First-principles data

Ir2Ca2Si (space group C2/c) by the RPA on formation and cohesion (on r2SCAN's orbitals) → cohesive energy in the random-phase approximation 5.08 eV per atom, RPA energy of formation ΔE_f -0.669 eV per atom
chalcopyrite lithium indium diselenide by the RPA on formation and cohesion (on r2SCAN's orbitals) → cohesive energy in the random-phase approximation 3.19 eV per atom
Tc2FeAl3 (space group Pmmm) by the RPA on formation and cohesion (on r2SCAN's orbitals) → cohesive energy in the random-phase approximation 4.82 eV per atom, RPA energy of formation ΔE_f -0.194 eV per atom
Sb2Se5 (space group Fdd2) by the RPA on formation and cohesion (on r2SCAN's orbitals) → cohesive energy in the random-phase approximation 2.61 eV per atom, RPA energy of formation ΔE_f -0.14 eV per atom
PdAu3 (space group I4/mmm) by the RPA on formation and cohesion (on r2SCAN's orbitals) → cohesive energy in the random-phase approximation 3.43 eV per atom, RPA energy of formation ΔE_f -0.07 eV per atom; vs experiment: PdAu3 (alloy, Fm-3m): formation enthalpy -32 kJ/mol, or -0.082 eV/atom (298 K, direct reaction calorimetry)
PN2H (space group P212121) by the RPA on formation and cohesion (on r2SCAN's orbitals) → cohesive energy in the random-phase approximation 4.13 eV per atom, RPA energy of formation ΔE_f -0.32 eV per atom
MgSeO4 (space group Pnma) by the RPA on formation and cohesion (on r2SCAN's orbitals) → cohesive energy in the random-phase approximation 3.92 eV per atom, RPA energy of formation ΔE_f -1.66 eV per atom; vs experiment: MgSeO4 (phase not stated): formation enthalpy -968.51 kJ/mol (298 K)
OsWTa2 (space group Fm-3m) by the RPA on formation and cohesion (on r2SCAN's orbitals) → cohesive energy in the random-phase approximation 8.63 eV per atom, RPA energy of formation ΔE_f -0.313 eV per atom